D022 Pd3Ta (I4/mmm, tetragonal), -0.5% (110) biaxial strain
functional: r2SCAN
lattice constant a: 3.899 Å
lattice constant c: 7.974 Å
density: 13.70 g/cm³
mean distance to the nearest neighbour: 2.745 Å
shortest distance from Pd to its first shell of neighbours: 2.745 Å
longest distance from Pd to its first shell of neighbours: 2.789 Å
experiment: unstrained Pd3Ta (TiAl3 type (DO22), I4/mmm): a = 3.89 Å

tetragonal CClSb (I4mm, tetragonal), at 1.5 gigapascals
functional: HSE06+D3
lattice constant a: 5.182 Å
lattice constant c: 7.034 Å
density: 2.975 g/cm³
mean distance to the nearest neighbour: 1.701 Å
mean distance from the Sb site to its first shell of neighbours: 1.855 Å

monoclinic Ag4SiGeS6 (Cm, monoclinic), at 2 gigapascals
functional: r2SCAN
lattice constant a: 7.062 Å
lattice constant b: 11.38 Å
lattice constant c: 6.256 Å
density: 4.789 g/cm³
mean distance to the nearest neighbour: 2.246 Å
shortest distance from Ag to its first shell of neighbours: 2.452 Å

orthorhombic InKS2 (Pna2_1, orthorhombic), +1% (100) biaxial strain
functional: r2SCAN
lattice constant a: 6.484 Å
lattice constant b: 10.80 Å
lattice constant c: 6.604 Å
density: 3.131 g/cm³
mean distance to the nearest neighbour: 2.640 Å
shortest distance from S to its first shell of neighbours: 2.466 Å

C4Cl6 (C2/m), at 1.5 GPa
functional: HSE06+D3
lattice constant a: 7.957 Å
lattice constant b: 9.776 Å
lattice constant c: 5.726 Å
density: 2.018 g/cm³
mean distance to the nearest neighbour: 1.587 Å
shortest distance from Cl to its first shell of neighbours: 1.761 Å

6R-TaSe2, +0.5% axial strain in the [11-20] direction
functional: r²SCAN+D3(BJ)
lattice constant a: 3.467 Å
lattice constant c: 37.84 Å
density: 8.546 g/cm³
mean distance to the nearest neighbour: 2.588 Å
shortest distance from Ta to its first shell of neighbours: 2.585 Å
longest distance from Ta to its first shell of neighbours: 2.598 Å
experiment: unstrained TaSe2 (2H, P63/mmc): density = 8.66 g/cm³; unstrained TaSe2 (6R, R3m): a = 3.46 Å

orthorhombic Al3Rh4Mg (Cmmm, orthorhombic)
functional: r2SCAN
lattice constant a: 6.006 Å
lattice constant b: 12.01 Å
lattice constant c: 2.989 Å
density: 7.961 g/cm³
mean distance to the nearest neighbour: 2.578 Å

LiIr2AgO6 (R3)
functional: PBEsol
lattice constant a: 5.290 Å
lattice constant c: 13.07 Å
density: 9.359 g/cm³
mean distance to the nearest neighbour: 1.980 Å

hexagonal Cu7Rh (P-6m2, hexagonal), at 10 gigapascals
functional: r2SCAN
lattice constant a: 3.990 Å
lattice constant c: 7.131 Å
density: 9.253 g/cm³
mean distance to the nearest neighbour: 2.313 Å

Pu2C3-type Y2C3
functional: r2SCAN
lattice constant a: 8.243 Å
density: 5.072 g/cm³
mean distance to the nearest neighbour: 1.803 Å
shortest distance from C to its first shell of neighbours: 1.332 Å
longest distance from C to its first shell of neighbours: 1.332 Å
experiment: a = 8.198 Å (Pu2C3 type, polycrystal, 298 K, powder X-ray diffraction), density = 5.09 g/cm³ (Pu2C3 type, X-ray density; prepared at 70 kbar, 1300 C, X-ray diffraction)

Ag2InSbSe4 (I-4m2)
functional: r2SCAN
lattice constant a: 5.656 Å
lattice constant c: 11.55 Å
density: 6.908 g/cm³
mean distance to the nearest neighbour: 2.814 Å
shortest distance from Ag to its first shell of neighbours: 2.828 Å
longest distance from Ag to its first shell of neighbours: 2.984 Å

rhombohedral Sn3Si2 (R-3m, rhombohedral), at 0.5 gigapascals
functional: r2SCAN
lattice constant a: 4.315 Å
lattice constant c: 52.97 Å
density: 4.810 g/cm³
mean distance to the nearest neighbour: 2.553 Å
shortest distance from Si to its first shell of neighbours: 2.344 Å
longest distance from Si to its first shell of neighbours: 2.628 Å

trigonal ZnCd5S2Te4 (P3m1, trigonal)
functional: PBEsol
lattice constant a: 4.380 Å
lattice constant c: 21.54 Å
density: 5.576 g/cm³
mean distance to the nearest neighbour: 2.615 Å

monoclinic CBr4
functional: r²SCAN+D3(BJ)
lattice constant a: 21.02 Å
lattice constant b: 11.87 Å
lattice constant c: 20.70 Å
density: 3.667 g/cm³
mean distance to the nearest neighbour: 1.944 Å
β of the conventional cell: 111.5 °
experiment: density = 3.42 g/cm³

orthorhombic NiLa4O8 (Cmmm, orthorhombic)
functional: r2SCAN
lattice constant a: 5.304 Å
lattice constant b: 12.70 Å
lattice constant c: 5.307 Å
density: 6.894 g/cm³
mean distance to the nearest neighbour: 2.093 Å

orthorhombic In2Ba2O5 (Ima2, orthorhombic)
functional: r2SCAN
lattice constant a: 16.71 Å
lattice constant b: 6.145 Å
lattice constant c: 5.989 Å
density: 6.312 g/cm³
mean distance to the nearest neighbour: 2.218 Å
experiment: a = 16.754, b = 6.105, c = 5.973 Å (diffraction, on the paper's own axes)

Hf3Zr2MnGaSb2 (Amm2), spins ferromagnetic
functional: r2SCAN
lattice constant a: 3.936 Å
lattice constant b: 13.17 Å
lattice constant c: 7.414 Å
density: 9.384 g/cm³
mean distance to the nearest neighbour: 2.812 Å

rhombohedral TiSiC2 (R3m, rhombohedral)
functional: r2SCAN
lattice constant a: 3.186 Å
lattice constant c: 63.89 Å
density: 3.547 g/cm³
mean distance to the nearest neighbour: 1.938 Å

monoclinic SbAlI6 (C2/m, monoclinic)
functional: HSE06+D3
lattice constant a: 16.14 Å
lattice constant b: 13.45 Å
lattice constant c: 7.499 Å
density: 4.092 g/cm³
mean distance to the nearest neighbour: 2.608 Å
β of the conventional cell: 114.9 °
experiment: a = 16.44, b = 13.183, c = 7.289 Å (single crystal, single-crystal X-ray diffraction, on the paper's own axes); SbAlI6 (monoclinic): density = 4.39 g/cm³ (calculated from X-ray cell)

orthorhombic NiPtCo2 (Amm2, orthorhombic), -4.5% (100) biaxial strain
functional: PBEsol
lattice constant a: 4.233 Å
lattice constant b: 4.915 Å
lattice constant c: 8.459 Å
density: 14.02 g/cm³
mean distance to the nearest neighbour: 2.399 Å
shortest distance from Ni to its first shell of neighbours: 2.395 Å

Fe2PdAl2B2 (Cmmm), -2.4% biaxial strain in the (001) plane
functional: PBEsol
lattice constant a: 2.807 Å
lattice constant b: 17.47 Å
lattice constant c: 2.879 Å
density: 6.907 g/cm³
mean distance to the nearest neighbour: 2.101 Å
shortest distance from Pd to its first shell of neighbours: 2.590 Å

monoclinic Sn2Ca4S3O5 (Pm, monoclinic)
functional: HSE06
lattice constant a: 6.657 Å
lattice constant b: 3.467 Å
lattice constant c: 10.91 Å
density: 3.901 g/cm³
mean distance to the nearest neighbour: 2.261 Å
β of the conventional cell: 104.1 °

monoclinic Ni2Ti2SiGe (P2_1/m, monoclinic), at 8 gigapascals
functional: r2SCAN
lattice constant a: 6.086 Å
lattice constant b: 3.627 Å
lattice constant c: 6.955 Å
density: 6.788 g/cm³
mean distance to the nearest neighbour: 2.373 Å

monoclinic Al2Se5 (C2/m, monoclinic), at 4.5 gigapascals
functional: r²SCAN+D3(BJ)
lattice constant a: 11.96 Å
lattice constant b: 3.702 Å
lattice constant c: 8.450 Å
density: 4.879 g/cm³
mean distance to the nearest neighbour: 2.387 Å
shortest distance from Al to its first shell of neighbours: 2.315 Å